Relaxed structures from a DFT study of vanadium (V, which isn't a vacancy) on In's site in InSb (F-43m)

They can include metastable forms and reference structures, such as a clean host or a free molecule. Learned potentials proposed many of the starting structures, and made any amorphous part.

A periodic cell (In26Sb27V, charge +2), relaxed in r2SCAN+rVV10:
54
Lattice="9.7811 0 -9.7811 0 9.7811 -9.7811 9.7811 9.7811 0" pbc="T T T"
Sb 11.236 11.267 -18.125
Sb 18.005 18.025 -18.006
Sb 14.668 14.667 -17.921
In 13.04 9.803 -16.304
Sb 11.416 8.166 -14.667
Sb 14.673 11.466 -14.67
Sb 11.422 14.668 -14.677
Sb 17.924 14.668 -14.663
Sb 14.671 17.922 -14.671
Sb 8.164 11.392 -14.65
In 6.522 6.526 -13.037
In 9.788 9.765 -13.017
In 16.31 9.804 -13.032
In 13.023 13.047 -13.019
Sb 11.405 4.912 -11.408
Sb 8.148 8.143 -11.414
Sb 14.667 8.166 -11.413
Sb 4.918 11.393 -11.399
Sb 11.408 11.404 -11.412
Sb 8.168 14.657 -11.396
Sb 14.676 14.667 -11.418
Sb 11.346 18.027 -11.326
Sb 18.094 11.288 -11.234
In 9.778 6.538 -9.781
In 6.549 9.769 -9.773
In 13.013 9.763 -9.79
In 9.781 13.011 -9.78
V 9.773 19.481 -9.786
In 6.509 3.271 -9.731
In 3.269 6.525 -9.74
Sb 8.153 4.91 -8.155
Sb 11.411 8.139 -8.151
Sb 8.154 11.404 -8.15
Sb 14.64 11.389 -8.165
Sb 11.394 14.654 -8.165
Sb 4.9 8.169 -8.147
In 6.508 0.051 -6.51
In 3.26 3.28 -6.513
In 9.743 3.272 -6.515
In 0.031 6.528 -6.513
In 6.508 6.53 -6.5
In 13.04 6.527 -6.524
In 9.773 9.761 -6.544
In 6.545 13.047 -6.537
Sb 4.89 4.883 -4.891
Sb 8.149 8.165 -4.89
Sb 11.394 11.389 -4.915
In 3.272 0.052 -3.269
In 0.041 3.269 -3.263
In 6.524 3.284 -3.263
In 3.279 6.53 -3.274
In 9.76 6.531 -3.259
In 3.272 3.278 -0.046
In 6.519 6.527 -0.031

A periodic cell (In26Sb27V, charge +2, net moment 2 μB), relaxed in r2SCAN+rVV10:
54
Lattice="9.7811 0 -9.7811 0 9.7811 -9.7811 9.7811 9.7811 0" pbc="T T T"
Sb 11.305 11.315 -18.043
Sb 17.97 17.98 -17.969
Sb 14.664 14.641 -17.94
In 9.772 6.544 -16.304
In 13.014 9.842 -16.33
In 16.311 13.061 -16.304
In 13.047 16.302 -16.296
Sb 11.415 8.152 -14.681
Sb 8.145 11.408 -14.676
Sb 14.67 11.41 -14.673
Sb 11.404 14.642 -14.68
Sb 17.942 14.646 -14.663
Sb 14.672 17.921 -14.671
In 9.779 3.247 -13.013
In 13.044 6.549 -13.04
In 3.262 9.784 -13.035
In 9.773 9.799 -13.05
In 16.325 9.84 -13.015
In 13.037 13.061 -13.034
In 9.802 16.326 -13.031
In 16.298 16.3 -13.045
Sb 11.413 4.89 -11.414
Sb 8.143 8.133 -11.418
Sb 14.681 8.149 -11.412
Sb 4.892 11.413 -11.42
Sb 11.406 11.39 -11.409
Sb 14.678 14.645 -11.402
Sb 8.155 14.67 -11.409
Sb 11.381 17.98 -11.365
Sb 18.023 11.334 -11.313
In 6.546 3.249 -9.776
In 13.01 3.247 -9.776
In 3.263 6.542 -9.784
In 9.779 6.538 -9.781
In 16.306 6.543 -9.766
In 6.515 9.803 -9.789
In 13.046 9.8 -9.773
In 9.782 13.062 -9.779
V 9.767 19.476 -9.793
Sb 8.155 11.39 -8.153
Sb 11.409 14.67 -8.151
Sb 8.148 4.89 -8.144
Sb 11.417 8.129 -8.145
Sb 4.886 8.154 -8.144
Sb 14.667 11.406 -8.141
In 9.79 3.245 -6.553
In 6.522 0.003 -6.523
In 3.257 3.284 -6.517
In 6.524 6.551 -6.514
In 9.79 9.798 -6.511
Sb 4.89 4.894 -4.89
Sb 8.153 8.15 -4.875
Sb 11.418 11.405 -4.886
In 6.526 3.289 -3.261

A periodic cell (In26Sb27V, net moment 2 μB), relaxed in r2SCAN+rVV10:
54
Lattice="9.7811 0 -9.7811 0 9.7811 -9.7811 9.7811 9.7811 0" pbc="T T T"
Sb 11.286 11.315 -18.06
Sb 17.963 17.984 -17.962
Sb 14.659 14.657 -17.937
In 9.775 6.537 -16.296
In 13.009 9.834 -16.335
In 13.042 16.296 -16.302
Sb 11.42 8.167 -14.679
Sb 8.157 11.417 -14.665
Sb 14.671 11.422 -14.673
Sb 11.408 14.656 -14.685
Sb 17.935 14.659 -14.661
Sb 14.67 17.928 -14.671
In 9.781 3.244 -13.012
In 13.05 6.538 -13.047
In 9.782 9.776 -13.039
In 16.329 9.828 -13.012
In 13.038 13.045 -13.039
In 9.799 16.315 -13.04
In 16.302 16.297 -13.039
Sb 11.418 4.899 -11.416
Sb 8.151 8.145 -11.412
Sb 14.679 8.164 -11.416
Sb 4.902 11.419 -11.403
Sb 11.409 11.411 -11.412
Sb 8.162 14.684 -11.402
Sb 14.68 14.658 -11.407
Sb 11.386 17.984 -11.374
Sb 18.039 11.332 -11.299
In 6.546 3.243 -9.776
In 13.01 3.238 -9.777
In 3.268 6.537 -9.779
In 9.781 6.517 -9.78
In 16.302 6.534 -9.771
In 6.527 9.777 -9.778
In 13.036 9.775 -9.783
In 9.783 13.04 -9.777
V 9.766 19.452 -9.796
Sb 11.409 8.145 -8.15
Sb 14.659 11.414 -8.156
Sb 11.404 14.683 -8.155
Sb 8.146 4.899 -8.143
Sb 4.888 8.167 -8.139
Sb 8.153 11.41 -8.148
In 9.787 3.237 -6.554
In 6.519 0.024 -6.518
In 3.257 3.278 -6.521
In 6.519 6.538 -6.508
In 9.781 9.774 -6.52
In 6.524 13.046 -6.523
Sb 4.892 4.893 -4.889
Sb 8.149 8.163 -4.877
Sb 11.406 11.415 -4.896
In 3.266 0.025 -3.257
In 6.531 3.28 -3.253

A periodic cell (In26Sb27V, charge -2, net moment 4 μB), relaxed in r2SCAN+rVV10:
54
Lattice="9.7811 0 -9.7811 0 9.7811 -9.7811 9.7811 9.7811 0" pbc="T T T"
In 13.013 13.015 -19.498
In 16.343 16.327 -19.509
Sb 11.329 11.324 -18.01
Sb 18.056 18.006 -18.046
Sb 14.665 14.679 -17.933
In 16.37 19.522 -16.365
In 13.014 9.845 -16.326
In 9.847 13.019 -16.326
In 16.288 13.053 -16.289
In 13.065 16.308 -16.279
In 19.517 16.323 -16.338
Sb 11.415 8.141 -14.7
Sb 8.16 11.413 -14.692
Sb 14.674 11.408 -14.671
Sb 11.415 14.679 -14.675
Sb 17.925 14.685 -14.669
Sb 14.67 17.992 -14.672
In 9.789 9.77 -13.059
In 13.058 13.053 -13.054
In 16.277 16.311 -13.061
In 13.036 6.532 -13.028
In 16.332 9.843 -13.011
In 6.523 13.024 -13.037
In 19.5 13.025 -13.021
In 9.835 16.325 -13.001
In 12.974 19.523 -12.977
Sb 11.415 4.863 -11.415
Sb 8.149 8.143 -11.412
Sb 14.702 8.144 -11.411
Sb 4.867 11.411 -11.404
Sb 11.417 11.411 -11.418
Sb 8.143 14.68 -11.418
Sb 14.676 14.682 -11.41
Sb 18.01 11.337 -11.339
Sb 11.294 18.007 -11.29
V 9.773 0.037 -9.787
In 9.782 6.495 -9.779
In 6.502 9.77 -9.773
In 13.058 9.772 -9.786
In 16.33 13.019 -9.84
In 9.781 13.054 -9.781
In 13.003 16.324 -9.826
Sb 14.695 11.409 -8.159
Sb 8.148 4.863 -8.145
Sb 4.861 8.142 -8.146
Sb 11.412 8.143 -8.148
Sb 8.143 11.411 -8.146
Sb 11.42 14.675 -8.142
In 6.532 6.532 -6.526
In 9.773 9.771 -6.502
In 13.045 13.022 -6.52
Sb 4.891 4.89 -4.889
Sb 8.15 8.142 -4.858
Sb 11.401 11.414 -4.871

A periodic cell (In26Sb27V, charge -1, net moment 3 μB), relaxed in r2SCAN+rVV10:
54
Lattice="9.7811 0 -9.7811 0 9.7811 -9.7811 9.7811 9.7811 0" pbc="T T T"
In 13.022 13.01 -19.531
In 16.323 16.329 -19.525
Sb 11.378 11.327 -17.957
Sb 18.022 18.022 -18.04
Sb 14.665 14.668 -17.938
In 13.049 9.801 -16.293
In 9.812 13.016 -16.315
In 16.297 13.052 -16.299
In 13.05 16.297 -16.297
In 19.52 16.338 -16.331
In 16.337 19.536 -16.337
Sb 11.409 8.144 -14.681
Sb 8.146 11.411 -14.678
Sb 14.669 11.422 -14.673
Sb 11.411 14.67 -14.676
Sb 17.936 14.669 -14.667
Sb 14.672 17.943 -14.671
In 13.035 6.523 -13.033
In 9.784 9.781 -13.048
In 16.296 9.809 -13.047
In 19.529 13.006 -13.016
In 6.529 13.05 -13.033
In 13.048 13.053 -13.043
In 9.824 16.33 -13.019
In 16.295 16.296 -13.044
In 13.008 19.536 -13.005
Sb 11.409 4.867 -11.411
Sb 8.151 8.146 -11.412
Sb 14.68 8.147 -11.414
Sb 17.978 11.299 -11.368
Sb 4.885 11.41 -11.413
Sb 11.412 11.415 -11.413
Sb 8.152 14.693 -11.411
Sb 14.677 14.668 -11.4
Sb 11.307 18.021 -11.318
V 9.795 0.064 -9.769
In 9.781 6.505 -9.78
In 6.517 9.779 -9.777
In 13.048 9.778 -9.783
In 16.329 13.001 -9.811
In 9.781 13.056 -9.782
In 13.012 16.337 -9.816
Sb 8.151 4.866 -8.152
Sb 11.409 8.145 -8.151
Sb 11.408 14.691 -8.151
Sb 4.883 8.145 -8.149
Sb 8.151 11.415 -8.15
Sb 14.674 11.411 -8.147
In 3.255 3.271 -6.523
In 6.532 6.523 -6.525
In 9.779 9.779 -6.511
Sb 4.892 4.894 -4.89
Sb 8.15 8.147 -4.879
Sb 11.414 11.412 -4.884

A periodic cell (In63Sb64V, net moment 2 μB), relaxed in r2SCAN+rVV10:
128
Lattice="-13.0415 0 13.0415 0 13.0415 13.0415 -13.0415 13.0415 0" pbc="T T T"
In -3.251 0.007 3.25
In -6.522 3.266 3.258
In -9.785 6.534 3.257
In -3.263 6.526 3.264
Sb -4.892 4.894 4.892
Sb -8.15 8.156 4.89
Sb -11.409 11.419 4.88
Sb -14.666 14.674 4.888
In -6.52 0.006 6.521
In -9.785 3.266 6.522
In -3.255 3.268 6.519
In -13.041 6.516 6.531
In -6.519 6.528 6.521
In -16.301 9.783 6.524
In -9.78 9.792 6.513
In -13.038 13.037 6.517
Sb -8.149 4.894 8.149
Sb -11.406 8.159 8.146
Sb -8.15 11.416 8.149
Sb -11.411 14.674 8.147
Sb -4.888 8.155 8.152
Sb -14.669 11.413 8.152
Sb -17.927 14.677 8.151
Sb -14.669 17.939 8.153
In -9.79 0.008 9.792
In -13.048 3.233 9.813
In -6.518 3.268 9.783
In -16.298 6.515 9.785
In -9.778 6.526 9.777
In -3.253 6.533 9.785
In -19.558 9.783 9.783
In -13.041 9.78 9.781
In -6.513 9.791 9.779
In -16.3 13.042 9.781
In -9.781 13.044 9.78
In -13.039 16.304 9.78
In -9.779 19.565 9.784
Sb -11.408 4.891 11.407
Sb -14.669 8.151 11.412
Sb -8.147 8.158 11.406
Sb -17.929 11.414 11.414
Sb -11.41 11.412 11.41
Sb -4.881 11.418 11.408
Sb -21.189 14.674 11.413
Sb -14.669 14.675 11.411
Sb -8.15 14.674 11.411
Sb -17.926 17.939 11.411
Sb -11.411 17.936 11.412
Sb -14.666 21.205 11.413
In -16.272 3.233 13.038
In -9.814 3.231 13.043
In -19.551 6.516 13.043
In -13.043 6.513 13.039
In -6.532 6.513 13.039
In -22.828 9.799 13.034
In -16.299 9.78 13.042
In -9.783 9.779 13.04
In -19.562 13.038 13.045
In -13.041 13.041 13.041
In -6.519 13.037 13.037
In -16.3 16.304 13.042
In -9.781 16.304 13.041
In -13.04 19.569 13.042
V -13.049 26.013 13.034
In -3.253 9.796 13.051
Sb -24.555 14.583 14.564
Sb -14.626 24.51 14.62
Sb -14.676 4.891 14.675
Sb -11.415 8.148 14.667
Sb -17.934 8.159 14.677
Sb -21.199 11.42 14.676
Sb -14.671 11.412 14.673
Sb -8.153 11.412 14.668
Sb -17.93 14.675 14.671
Sb -11.411 14.673 14.672
Sb -4.891 14.673 14.669
Sb -21.212 17.912 14.666
Sb -14.669 17.936 14.672
Sb -8.155 17.939 14.672
Sb -17.935 21.19 14.668
Sb -11.414 21.206 14.67
In -13.035 3.231 16.265
In -9.784 6.516 16.296
In -19.567 9.792 16.304
In -13.041 9.779 16.3
In -6.523 9.782 16.299
In -16.301 13.044 16.303
In -9.782 13.041 16.301
In -22.858 13.074 16.266
In -19.564 16.303 16.299
In -13.041 16.304 16.303
In -16.299 19.566 16.301
In -13.055 22.841 16.293
Sb -14.674 8.158 17.937
Sb -17.93 11.417 17.935
Sb -11.414 11.413 17.931
Sb -21.206 14.672 17.917
Sb -14.67 14.674 17.935
Sb -8.153 14.675 17.932
Sb -24.456 17.913 17.909
Sb -17.931 17.935 17.931
Sb -11.411 17.939 17.929
Sb -21.194 21.189 17.928
Sb -14.668 21.195 17.936
Sb -17.927 24.454 17.927
In -13.04 6.513 19.549
In -16.3 9.792 19.571
In -9.78 9.783 19.558
In -13.046 13.037 19.566
In -19.564 13.05 19.56
In -22.824 16.304 19.558
In -16.3 16.304 19.566
In -19.561 19.563 19.562
Sb -14.672 11.417 21.205
Sb -17.922 14.673 21.202
Sb -11.415 14.673 21.194
Sb -21.192 17.934 21.193
Sb -14.666 17.916 21.211
Sb -24.452 21.19 21.187
Sb -17.929 21.189 21.196
Sb -21.196 24.454 21.198
In -19.559 16.303 22.825
In -26.065 22.837 22.83
In -16.272 13.072 22.853
Sb -17.914 17.915 24.459
Sb -21.188 21.195 24.458
Sb -24.5 24.51 24.502
Sb -14.576 14.587 24.551

A periodic cell (In63Sb64V, charge -1, net moment 3 μB), relaxed in r2SCAN+rVV10:
128
Lattice="-13.0415 0 13.0415 0 13.0415 13.0415 -13.0415 13.0415 0" pbc="T T T"
Sb -4.891 4.89 4.891
Sb -8.154 8.154 4.888
Sb -11.413 11.407 4.872
Sb -14.673 14.668 4.871
In -6.521 -0.002 6.521
In -6.522 6.524 6.521
In -9.793 9.786 6.513
In -13.038 13.041 6.498
In -6.519 13.04 6.523
In -16.293 16.297 6.513
Sb -14.667 11.415 8.144
Sb -8.152 11.405 8.148
Sb -11.415 14.671 8.144
Sb -8.152 4.89 8.152
Sb -11.409 8.144 8.152
Sb -4.89 8.154 8.152
Sb -17.933 14.678 8.151
Sb -14.675 17.939 8.152
In -9.795 6.503 9.792
In -13.044 9.775 9.778
In -6.517 9.787 9.789
In -16.304 13.038 9.78
In -9.778 13.045 9.776
In -19.572 16.297 9.792
In -13.037 16.308 9.779
In -16.291 19.579 9.793
Sb -11.415 4.856 11.417
Sb -14.668 8.14 11.415
Sb -8.154 8.143 11.406
Sb -17.938 11.415 11.418
Sb -11.409 11.41 11.409
Sb -4.875 11.407 11.41
Sb -21.212 14.667 11.411
Sb -14.673 14.676 11.41
Sb -8.146 14.671 11.414
Sb -17.933 17.939 11.409
Sb -11.415 17.945 11.415
Sb -14.671 21.222 11.411
V -13.038 0.112 13.046
In -13.042 6.492 13.042
In -16.304 9.775 13.04
In -9.78 9.775 13.044
In -19.583 13.041 13.048
In -13.042 13.041 13.042
In -6.5 13.04 13.037
In -16.304 16.308 13.046
In -9.78 16.308 13.038
In -19.565 19.563 13.048
In -13.042 19.593 13.041
In -22.851 16.259 13.08
In -16.263 22.866 13.08
Sb -14.56 24.551 14.56
Sb -14.667 4.856 14.67
Sb -17.93 8.144 14.677
Sb -11.415 8.14 14.669
Sb -21.211 11.408 14.672
Sb -14.674 11.41 14.675
Sb -8.146 11.415 14.666
Sb -24.461 14.578 14.669
Sb -17.937 14.672 14.672
Sb -11.41 14.676 14.674
Sb -4.875 14.667 14.676
Sb -21.201 17.923 14.666
Sb -14.668 17.945 14.668
Sb -8.153 17.941 14.676
Sb -17.925 21.204 14.661
Sb -11.414 21.225 14.67
In -16.29 6.502 16.29
In -19.568 9.787 16.293
In -13.039 9.775 16.305
In -16.306 13.044 16.308
In -9.78 13.039 16.304
In -22.802 13.06 16.325
In -26.044 16.263 16.279
In -19.564 16.306 16.307
In -13.046 16.308 16.305
In -6.516 16.299 16.292
In -22.818 19.557 16.306
In -16.302 19.575 16.302
In -9.797 19.58 16.29
In -19.554 22.825 16.301
In -13.087 22.864 16.264
In -16.252 26.044 16.252
Sb -14.675 8.143 17.931
Sb -17.933 11.405 17.935
Sb -11.417 11.415 17.94
Sb -14.669 14.671 17.94
Sb -8.151 14.678 17.934
Sb -24.457 17.925 17.927
Sb -17.927 17.939 17.93
Sb -11.41 17.94 17.933
Sb -21.19 21.2 17.932
Sb -14.663 21.201 17.928
Sb -17.919 24.466 17.921
Sb -21.176 14.676 17.951
In -16.292 9.786 19.568
In -13.045 13.04 19.585
In -22.818 16.306 19.563
In -16.304 16.307 19.566
In -9.793 16.298 19.57
In -26.076 19.563 19.563
In -19.561 19.565 19.564
In -13.051 19.561 19.565
In -22.822 22.824 19.57
In -16.303 22.822 19.556
Sb -14.672 11.407 21.21
Sb -17.945 14.677 21.18
Sb -11.409 14.668 21.212
Sb -21.194 17.939 21.199
Sb -14.666 17.922 21.204
Sb -24.462 21.204 21.201
Sb -17.932 21.198 21.196
Sb -21.204 24.466 21.206
In -16.32 13.061 22.804
In -19.559 16.306 22.822
In -13.078 16.261 22.849
In -22.821 19.574 22.824
In -16.305 19.555 22.822
In -19.57 22.823 22.824
In -26.041 22.866 22.861
In -22.872 26.043 22.872
Sb -14.657 14.577 24.464
Sb -17.921 17.921 24.461
Sb -21.196 21.2 24.464
Sb -24.565 24.551 24.566
In -16.274 16.257 26.049
In -22.861 22.865 26.041
In -19.559 19.56 26.077

A periodic cell (In63Sb64V, net moment 2 μB), relaxed in r2SCAN+rVV10 with forces of up to 0.12 eV/Å left:
128
Lattice="-13.0415 0 13.0415 0 13.0415 13.0415 -13.0415 13.0415 0" pbc="T T T"
In -6.519 6.516 0.007
In -6.521 3.258 3.263
In -9.781 6.53 3.261
In -3.262 6.521 3.262
Sb -4.893 4.892 4.892
Sb -8.149 8.158 4.89
Sb -11.415 11.411 4.882
Sb -14.676 14.669 4.878
In -9.784 3.261 6.526
In -3.257 3.261 6.515
In -13.04 6.52 6.524
In -6.521 6.527 6.521
In -0.003 6.519 6.516
In -16.303 9.783 6.521
In -9.783 9.787 6.518
In -13.044 13.046 6.511
In -6.52 13.038 6.521
Sb -8.149 4.893 8.149
Sb -4.89 8.157 8.149
Sb -14.67 11.415 8.148
Sb -17.929 14.671 8.145
Sb -11.412 14.673 8.144
Sb -11.412 8.154 8.15
Sb -8.154 11.417 8.153
Sb -14.672 17.932 8.15
In -6.519 3.26 9.776
In -16.3 6.517 9.785
In -9.782 6.522 9.779
In -3.259 6.529 9.779
In -19.562 9.781 9.784
In -13.046 9.782 9.784
In -6.52 9.787 9.782
In -16.298 13.048 9.78
In -9.786 13.05 9.784
In -3.241 13.042 9.799
In -13.034 16.307 9.78
In -6.521 16.297 9.782
Sb -11.41 4.882 11.408
Sb -14.668 8.144 11.416
Sb -8.152 8.153 11.409
Sb -17.927 11.414 11.408
Sb -11.412 11.411 11.411
Sb -4.885 11.411 11.415
Sb -21.193 14.67 11.403
Sb -14.666 14.677 11.408
Sb -8.152 14.671 11.415
Sb -17.928 17.932 11.406
Sb -11.411 17.939 11.412
Sb -14.67 21.2 11.411
In -13.042 6.505 13.042
In -6.526 6.515 13.034
In -16.299 9.782 13.04
In -9.785 9.78 13.043
In -19.563 13.045 13.037
In -13.042 13.044 13.041
In -6.518 13.042 13.045
In -22.837 16.279 13.045
In -16.297 16.307 13.041
In -9.784 16.305 13.041
In -3.245 16.278 13.033
In -13.04 19.573 13.042
V -13.039 0.051 13.058
In -16.281 22.841 13.055
Sb -24.504 14.611 14.618
Sb -14.588 24.533 14.585
Sb -14.676 4.882 14.673
Sb -11.415 8.145 14.668
Sb -17.931 8.154 14.671
Sb -21.196 11.414 14.665
Sb -14.67 11.413 14.671
Sb -8.153 11.411 14.671
Sb -17.928 14.673 14.665
Sb -11.411 14.673 14.672
Sb -4.887 14.667 14.676
Sb -21.198 17.921 14.667
Sb -14.667 17.937 14.67
Sb -8.154 17.931 14.677
Sb -17.928 21.195 14.664
Sb -11.411 21.201 14.67
In -9.784 6.516 16.297
In -19.563 9.789 16.299
In -13.038 9.782 16.299
In -6.521 9.779 16.298
In -22.836 13.043 16.287
In -9.782 13.043 16.303
In -16.296 13.052 16.3
In -26.074 16.281 16.282
In -19.559 16.3 16.299
In -13.041 16.306 16.302
In -16.3 19.567 16.3
In -13.056 22.844 16.276
In -16.281 26.06 16.277
Sb -14.671 8.154 17.93
Sb -17.927 11.417 17.927
Sb -11.41 11.411 17.933
Sb -21.194 14.667 17.924
Sb -14.664 14.672 17.936
Sb -8.154 14.673 17.936
Sb -24.456 17.923 17.924
Sb -17.93 17.932 17.928
Sb -11.409 17.935 17.931
Sb -21.194 21.187 17.927
Sb -14.669 21.202 17.924
Sb -17.927 24.451 17.922
In -16.299 9.787 19.563
In -9.779 9.781 19.562
In -13.037 13.042 19.571
In -6.522 13.04 19.562
In -22.82 16.301 19.558
In -16.304 16.3 19.561
In -19.562 19.561 19.561
Sb -14.665 11.409 21.2
Sb -17.923 14.665 21.199
Sb -11.407 14.668 21.203
Sb -21.191 17.928 21.191
Sb -14.671 17.923 21.197
Sb -24.454 21.198 21.196
Sb -17.93 21.188 21.194
Sb -21.2 24.453 21.202
In -13.052 16.279 22.841
In -22.819 19.566 22.821
In -26.064 22.843 22.847
In -22.846 26.06 22.851
Sb -14.611 14.604 24.515
Sb -17.928 17.923 24.455
Sb -21.198 21.199 24.459
Sb -24.547 24.543 24.548
In -22.847 22.847 26.067

A periodic cell (In63Sb64V, charge -1, net moment 3 μB), relaxed in r2SCAN+rVV10:
128
Lattice="-13.0415 0 13.0415 0 13.0415 13.0415 -13.0415 13.0415 0" pbc="T T T"
In -3.256 6.501 3.246
Sb -4.889 4.881 4.891
Sb -8.151 8.149 4.889
Sb -11.421 11.408 4.868
Sb -14.671 14.661 4.87
In -6.521 0.003 6.522
In -6.52 6.518 6.521
In 0.001 6.526 6.527
In -16.303 9.787 6.516
In -9.797 9.782 6.509
In -13.039 13.042 6.506
In -6.521 13.037 6.52
In -16.293 16.286 6.511
Sb -14.667 11.415 8.147
Sb -8.159 11.404 8.141
Sb -11.413 14.671 8.148
Sb -14.677 17.93 8.148
Sb -8.15 4.883 8.152
Sb -11.412 8.147 8.15
Sb -4.894 8.153 8.151
Sb -17.931 14.674 8.156
In -9.797 6.5 9.785
In -3.26 6.524 9.786
In -19.568 9.789 9.785
In -13.047 9.777 9.78
In -6.529 9.784 9.786
In -16.302 13.037 9.783
In -9.778 13.045 9.778
In -19.574 16.289 9.793
In -13.039 16.307 9.781
Sb -11.42 4.863 11.406
Sb -14.67 8.141 11.413
Sb -8.16 8.141 11.405
Sb -17.937 11.417 11.42
Sb -11.413 11.411 11.409
Sb -4.883 11.406 11.399
Sb -21.215 14.663 11.415
Sb -14.675 14.677 11.411
Sb -8.143 14.671 11.41
Sb -17.939 17.932 11.411
Sb -11.412 17.943 11.412
Sb -14.676 21.203 11.407
In -13.041 6.499 13.042
In -6.52 6.527 13.046
In -16.302 9.778 13.038
In -9.783 9.778 13.043
In -19.579 13.045 13.048
In -13.044 13.044 13.042
In -6.498 13.043 13.039
In -16.306 16.307 13.047
In -9.78 16.305 13.035
In -13.041 19.584 13.042
V -25.965 13.106 13.14
In -22.824 16.303 13.068
In -16.289 22.842 13.062
Sb -14.601 24.528 14.527
Sb -14.676 4.864 14.663
Sb -17.933 8.149 14.672
Sb -11.414 8.141 14.67
Sb -21.215 11.41 14.664
Sb -14.672 11.408 14.673
Sb -8.144 11.415 14.664
Sb -24.446 14.706 14.705
Sb -17.937 14.672 14.675
Sb -11.414 14.678 14.673
Sb -4.868 14.671 14.669
Sb -21.183 17.939 14.674
Sb -14.671 17.943 14.67
Sb -8.15 17.934 14.671
Sb -17.932 21.2 14.666
Sb -11.412 21.215 14.672
In -13.087 22.875 16.243
In -16.255 26.037 16.248
In -19.573 9.784 16.288
In -13.038 9.777 16.305
In -16.304 13.044 16.305
In -9.782 13.038 16.301
In -22.822 13.06 16.306
In -26.064 16.315 16.318
In -19.561 16.308 16.309
In -13.049 16.309 16.307
In -6.512 16.293 16.29
In -22.818 19.563 16.308
In -16.301 19.578 16.304
In -9.788 19.571 16.294
In -19.555 22.83 16.305
Sb -14.678 8.14 17.926
Sb -17.938 11.405 17.926
Sb -11.414 11.414 17.941
Sb -21.184 14.674 17.94
Sb -14.672 14.671 17.94
Sb -8.152 14.676 17.93
Sb -24.448 17.945 17.949
Sb -17.927 17.942 17.933
Sb -11.412 17.938 17.935
Sb -21.189 21.202 17.935
Sb -14.662 21.217 17.917
Sb -17.919 24.469 17.923
In -16.297 9.783 19.56
In -13.043 13.043 19.583
In -22.817 16.305 19.566
In -16.305 16.309 19.568
In -9.793 16.294 19.572
In -19.561 19.57 19.567
In -13.052 19.57 19.558
In -22.818 22.828 19.573
Sb -14.682 11.408 21.201
Sb -17.935 14.671 21.188
Sb -11.414 14.674 21.213
Sb -21.192 17.939 21.198
Sb -14.663 17.922 21.205
Sb -24.456 21.195 21.192
Sb -17.931 21.203 21.196
Sb -21.202 24.469 21.208
In -16.289 13.074 22.836
In -19.556 16.308 22.82
In -22.819 19.578 22.825
In -16.307 19.558 22.82
In -26.064 22.834 22.83
In -13.1 16.243 22.872
In -22.876 26.042 22.868
Sb -14.583 14.508 24.544
Sb -17.921 17.923 24.462
Sb -21.205 21.215 24.464
Sb -24.591 24.51 24.508
In -16.254 16.244 26.026
In -22.878 22.872 26.041
In -19.567 19.569 26.076

A periodic cell (In26Sb27V, net moment 2 μB), relaxed in HSE06:
54
Lattice="9.7811 0 -9.7811 0 9.7811 -9.7811 9.7811 9.7811 0" pbc="T T T"
Sb 11.304 11.328 -18.042
Sb 17.955 17.971 -17.955
Sb 14.659 14.656 -17.939
In 9.777 6.534 -16.295
In 13.011 9.829 -16.333
In 13.041 16.296 -16.303
Sb 11.419 8.165 -14.679
Sb 8.155 11.42 -14.666
Sb 14.668 11.418 -14.674
Sb 11.405 14.656 -14.685
Sb 17.938 14.66 -14.662
Sb 14.671 17.931 -14.671
In 9.781 3.243 -13.012
In 6.522 6.515 -13.038
In 13.048 6.537 -13.045
In 9.782 9.778 -13.041
In 16.327 9.828 -13.015
In 13.04 13.044 -13.039
In 9.797 16.311 -13.043
Sb 11.417 4.898 -11.416
Sb 8.152 8.149 -11.41
Sb 14.68 8.164 -11.417
Sb 4.901 11.42 -11.406
Sb 11.409 11.411 -11.41
Sb 8.159 14.685 -11.404
Sb 14.68 14.659 -11.403
Sb 11.393 17.971 -11.382
Sb 18.027 11.341 -11.312
In 6.546 3.243 -9.776
In 13.011 3.237 -9.779
In 3.268 6.533 -9.777
In 9.781 6.515 -9.78
In 16.298 6.53 -9.773
In 6.524 9.778 -9.778
In 13.04 9.777 -9.782
In 9.783 13.043 -9.778
V 9.77 19.457 -9.792
Sb 11.409 8.148 -8.152
Sb 14.662 11.418 -8.153
Sb 11.406 14.683 -8.153
Sb 8.145 4.897 -8.143
Sb 4.887 8.166 -8.14
Sb 8.154 11.411 -8.15
In 9.786 3.237 -6.553
In 6.52 0.025 -6.519
In 3.257 3.278 -6.52
In 6.52 6.537 -6.51
In 9.781 9.777 -6.517
In 6.523 13.044 -6.521
Sb 4.892 4.897 -4.889
Sb 8.147 8.163 -4.877
Sb 11.408 11.418 -4.894
In 3.264 0.026 -3.257
In 6.529 3.279 -3.254
